Computed values

NiCoSi4 (P4/mmm, tetragonal), -1% uniaxial strain along [001]
functional: DFT-r2SCAN
DOS within ~0.2 eV of EF: 0.175 states/eV per atom

HfTe2, 2D slab
functional: DFT-PBEsol
work function φ: 4.77 eV

SnCu2Ag (Pmn2_1, orthorhombic), +1% biaxial strain in the (001) plane
functional: DFT-PBEsol
cell volume per atom: 15.5 Å3/atom

NiPtGe2 (P2_1/m, monoclinic), -1.5% biaxial strain in the (001) plane
functional: DFT-PBEsol
a: 5.372 angstrom
b lattice parameter: 3.542 angstrom
cell length c: 6.103 angstrom
D_calc: 11.41 g/cm3
average distance from each atom to its closest neighbor: 2.383 angstrom
smallest first-neighbour distance of platinum: 2.484 angstrom

M'-YTaO4 (P2/c), started as Pc
functional: DFT (LDA)
relative energy vs. the P2/c polymorph: 0.00 meV atom⁻¹

Al4PAs3 (I-42m, tetragonal)
functional: GFN1-xTB (tight binding)
single-crystal elastic constant C44: 41.78 GPa

NbTaLi2O6 (R-3, rhombohedral)
functional: DFT-PBE
single-crystal elastic constant C13: 97.85 GPa
single-crystal elastic constant C33: 275.6 GPa
single-crystal elastic constant C44: 110.9 GPa
Poisson's ratio (Hill): 0.220
speed of sound (longitudinal, polycrystalline): 6.841 km s⁻¹
transverse sound velocity vt of the polycrystalline aggregate: 4.097 km s⁻¹

Ta2RuAlPb4O12 (I4/mmm, tetragonal)
functional: DFT-PBEsol
D_calc: 10.09 g/cm3
average distance from each atom to its closest neighbor: 2.090 angstrom
a: 5.613 angstrom
cell length c: 15.78 angstrom
average of the 6 shortest interatomic distances from the Al site: 1.929 angstrom

Hf2ZrNbO8 (P-4m2)
functional: DFT-PBE
cell volume per atom: 11.2 Å3/atom

MnTe (R-3m)
functional: DFT (LDA)
remark: doubtful: it includes the strain energy of another functional's geometry
formation energy per atom: 0.30 eV atom⁻¹
observed: MnTe (P63/mmc): formation enthalpy -26.2 kcal/mol (298 K, vaporisation measurements)

MoCrC2 (R-3m, rhombohedral), +2% biaxial strain in the (0001) plane
functional: DFT-PBE
a: 3.093 angstrom
cell length c: 14.21 angstrom
D_calc: 7.275 g/cm3
average distance from each atom to its closest neighbor: 2.124 angstrom
smallest first-neighbour distance of molybdenum: 2.182 angstrom
longest Mo bond length in the first coordination shell: 2.182 angstrom

Al2ScYO6 (P2_1/c, monoclinic)
functional: DFT-PBEsol
cell volume per atom: 11.3 Å3/atom

Pd2GeSi (P21/m)
functional: DFT-PBE
formation energy per atom: -0.49 eV atom⁻¹

Ga3InSe4 (P3m1, trigonal), -0.75% uniaxial strain along [11-20]
functional: PBE0@PBE
calculated min. direct gap: 1.983 eV

rock-salt InN (Fm-3m)
functional: DFT-PBE
cell volume per atom: 13.0 Å3/atom
observed: InN (P63mc): volume 15.39 Å³/atom (diffraction)

Sc2Ge3Te6 (R3m, rhombohedral), -1% biaxial strain in the (0001) plane
functional: rev-vdW-DF2
a: 4.046 angstrom
cell length c: 65.58 angstrom
D_calc: 5.751 g/cm3
average distance from each atom to its closest neighbor: 2.826 angstrom
smallest first-neighbour distance of germanium: 2.771 angstrom
longest Ge bond length in the first coordination shell: 2.791 angstrom